DFT results

compound	space group	case	expt.	theory	atomic volume [Å3/atom]
ZrTiSi2	P21/m	-	-	PBEsol	16.0
Al<sub>7</sub>P<sub>3</sub>As<sub>4</sub>	C2, No. 5	ε<sub>biax</sub> = +1% in the (001) plane	-	SevenNet-l3i5 (machine-learned potential)	22.4
Cd3Mg4O7	Imm2	-1% uniaxial strain along [010]	-	LDA	13.3
In<sub>2</sub>NBr	R3m, No. 160	-	-	PBEsol	23.5
ordered ZnSe<sub>0.5</sub>Te<sub>0.5</sub>	P3m1, No. 156	ε<sub>biax</sub> = +1% in the (0001) plane	-	PET-OMat-S+D3(BJ) (machine-learned potential)	25.8
Ga2ScN3	P3m1	-	-	vdW-DF-cx	12.6
ordered Cd<sub>0.5</sub>Hg<sub>0.5</sub>Te	P3m1, No. 156	pressurized to 2 GPa	-	PBE	34.9
InBNP	Cm, No. 8	-	-	PBEsol	13.3
MoSi2-type Au<sub>2</sub>Al	-	-	-	PET-OMat-S (machine-learned potential)	16.7
ordered W<sub>0.375</sub>Mo<sub>0.625</sub>N	P3m1, No. 156	pressurized to 6 GPa	-	MACE-MPA-0 (machine-learned potential)	9.8
beta-mercury sulfide	-	-	volume 25.05 Å³/atom (diffraction)	r2SCAN+D3(BJ)	25.8
beta-lead dioxide	-	-	volume 13.88 Å³/atom (diffraction)	PBEsol	14.2
V<sub>2</sub>Ni<sub>3</sub>C<sub>6</sub>	Cmmm, No. 65	-	-	PBE	8.9
Ga<sub>2</sub>B<sub>2</sub>N<sub>3</sub>P	P3m1, No. 156	-	-	PET-OMat-S (machine-learned potential)	10.4
rock-salt lead telluride	-	-	volume 33.61 Å³/atom (298 K, diffraction)	rev-vdW-DF2	36.0
BaNi<sub>2</sub>P<sub>2</sub>O<sub>8</sub>	R-3, No. 148	-	volume 11.91 Å³/atom (diffraction)	SevenNet-0 (machine-learned potential)	12.5